Computed values

We ran PET-OMat-S (machine-learned potential) on CaCuTiH6 (F-43m) and found that its enthalpy of formation is -0.1 eV/atom.
We ran TM on MnSi<sub>6</sub> (Cmcm) and found that its D(E) averaged from about 0.4 eV below to about 0.4 eV above E<sub>F</sub> is 0.384 states/eV per atom.
We ran MACE-MPA-0 (machine-learned potential) on Sr4Hg5La (P4/mmm) and found that its lowest ω<sub>opt</sub>(Γ) (< 0 if imaginary) is 24.46 cm^-1.
When Ag<sub>3</sub>Nb<sub>5</sub> (Cmm2) is calculated with HSE06, the enthalpy of formation is 0.1 eV/atom.
When Cu<sub>2</sub>YbBaSe<sub>2</sub>F<sub>2</sub> (P4mm) (keeping the BaEuCu<sub>2</sub>Se<sub>2</sub>F<sub>2</sub> lattice) is calculated with HSE06 (remark: doubtful: the pseudopotential, basis or grid may have caused an error; 4f levels left out), the calculated minimum direct energy gap is 2.344 eV.
When unstrained PbO2 (P42/mnm) is measured, the volume is 13.88 Å³/atom (diffraction). We ran PBEsol on PbO<sub>2</sub> (Pnma) (-0.75% isotropic strain within the (010) plane) and found that its mean atomic volume is 13 Å³ per atom.
When Ga<sub>3</sub>Al<sub>5</sub>P<sub>6</sub>Sb<sub>2</sub> (Cm) is calculated with PET-OMAD-S (machine-learned potential), the enthalpy of formation is -0.4 eV/atom.
We ran AM05 on Zn<sub>2</sub>Hg<sub>3</sub>S<sub>5</sub> (Cm) and found that its mean atomic volume is 23 Å³ per atom.